CaPtAs (I41md): calculated and measured properties

Lattice constant a
- calculated, r²SCAN: 4.2 Å
- lab: 4.183 Å

Lattice constant c
- calculated, r²SCAN: 43.81 Å
- lab: 43.711 Å
- lab: 43.7 Å (tetragonal noncentrosymmetric CaPtAs type, x-ray diffraction)

Band gap
- calculated, r²SCAN: 0.00 eV
- lab: 0 eV (a metal, no gap)

Debye temperature
- calculated, r²SCAN: 247 K
- lab: 237 K (tetragonal noncentrosymmetric CaPtAs type, ceramic, calorimetric, low-temperature specific heat)
- lab: 260 K (tetragonal noncentrosymmetric CaPtAs type, single crystal, calorimetric, low-temperature specific heat)